First-principles data

At the PBEsol level, SnGeSe4 (space group P2221, #17) (2:2 superlattice) shows a mean electron effective mass of 0.22 m_e.

According to rVV10, zirconium diselenide (ZrSe2) (space group R3m, #160) has an elastic constant C33 of 41.48 GPa, an elastic constant C44 of 5.88 GPa and a Poisson's ratio (Hill average) of 0.310.

At the HSE06 level, Ba2AlGaSn2H2 (space group P3m1, #156) (2:2 superlattice) shows a formation energy of -0.58 eV/atom.

At the PET-OMat-S (machine-learned potential) level, cerium disulfide (CeS2) (space group Fm-3m, #225) shows a formation energy of -1.78 eV/atom. In the lab, CeS2 (phase not stated) shows a formation enthalpy of -153.9 kcal/mol, or -2.225 eV/atom (298 K).

According to RPA@PBEsol, Cu3Ni3Li2 (space group R-3m, #166) (1:1 superlattice) (remark: doubtful: it includes the strain energy of another functional's geometry) has a formation energy of 0.02 eV/atom.

According to LDA, YScN2 (space group P4/mmm, #123) (1:1 superlattice) has a calculated band gap of 0.00 eV.

At the TPSS level, HfZrCuAgSn4 (space group Pmm2) (1 + 1 superlattice) shows a density of states within about 0.4 eV of the Fermi level of 0.431 states/eV per atom.

At the HSE06 level, NaCuBrI (space group P3m1) shows a calculated band gap of 2.87 eV.

According to BEEF-vdW, NbMoIr2Co4 (space group Pm, #6) (1:1 superlattice) has a density of states within about 0.4 eV of the Fermi level of 0.942 states/eV per atom.

According to LDA, ZrHfCrSe (space group Amm2, #38) (1:1 superlattice) (remark: doubtful: it includes the strain energy of another functional's geometry) has a formation energy of -0.37 eV/atom.

At the SevenNet-l3i5 (machine-learned potential) level, GaInO2 (space group R-3m) shows a volume of 14.9 Å³/atom.

At the PBEsol level, BaCaSi4 (space group P6/mmm, #191) (1:1 superlattice) shows a density of states within about 0.4 eV of the Fermi level of 0.484 states/eV per atom.

According to AM05, FeNi2 (space group P-3m1, #164) has a density of states within about 0.4 eV of the Fermi level of 1.078 states/eV per atom, a spin polarisation near the Fermi level of -44.64 % and a largest spin moment on one atom of 2.468 μB.

According to PBEsol, europium hydride chloride (EuHCl) (space group P4/nmm, #129) has a volume of 17.3 Å³/atom.

According to PBEsol, MgPbP2 (space group I-42d, #122) has a mean electron effective mass of 0.06 m_e.

According to PBEsol, PdPtSi (space group P4/nmm, #129) has a density of states within about 0.4 eV of the Fermi level of 0.226 states/eV per atom.

According to LDA, Ag2ScAlO4 (space group P2/m, #10) (3:3 superlattice) (remark: doubtful: it includes the strain energy of another functional's geometry) has a formation energy of -2.35 eV/atom.

At the HISS level, BaSr3In4As4 (space group I4mm, #107) shows a volume of 32.0 Å³/atom.

According to HISS, TaNb3Ni4 (space group I4mm) has a density of states within about 0.4 eV of the Fermi level of 0.422 states/eV per atom.

According to r²SCAN, MoWFe2Pt4 (space group P4/mmm, #123) (2:2 superlattice) has a volume of 14.6 Å³/atom.

According to TM, Sc6SiGeS4 (space group Pmmn, #59) (2:2 superlattice) (remark: doubtful: it includes the strain energy of another functional's geometry) has a formation energy of -1.64 eV/atom.

At the PBEsol level, SrCaMg2Cu4 (space group P4/mmm, #123) (2:2 superlattice) shows a volume of 19.1 Å³/atom.

At the SCAN+rVV10 level, Ta3Ti3Ge2 (space group R32, #155) (1:1 superlattice) (remark: doubtful: it includes the strain energy of another functional's geometry) shows a formation energy of -0.35 eV/atom.

According to HSE06, YSeF (space group C2/m) has a volume of 21.3 Å³/atom. In the lab, YSeF (Pnma) shows a volume of 21.28 Å³/atom (diffraction).

At the MACE-MPA-0 (machine-learned potential) level, BaSrFe2Co2P4 (space group C222) (1 + 1 superlattice) shows a bulk modulus of 83 GPa.

At the MACE-MPA-0 (machine-learned potential) level, Mn2Cu5Ni5 (space group Pmm2, #25) (1:1 superlattice) (remark: not the ground state) shows a bulk modulus of 142 GPa.

According to AM05, V2Ru3Ir3 (space group R-3m, #166) (1:1 superlattice) has a density of states within about 0.4 eV of the Fermi level of 0.843 states/eV per atom.

According to PBEsol, Ta3W3Au2 (space group R-3, #148) (2:2 superlattice) has a volume of 16.6 Å³/atom.

According to PET-OMat-S (machine-learned potential), W4B3C3 (space group C2/m, #12) (2:2 superlattice) has a formation energy of 0.28 eV/atom.

At the r²SCAN level, MgLa2CoCd (space group P4/mmm, #123) shows a calculated band gap of 0.00 eV.

At the TM level, YGaSiGe (space group P4/mmm, #123) (2:2 superlattice) shows a density of states within about 0.4 eV of the Fermi level of 0.416 states/eV per atom.

At the HSE06 level, Cu2AlGaO4 (space group P2/c) (2 + 2 superlattice) shows a formation energy of -1.80 eV/atom.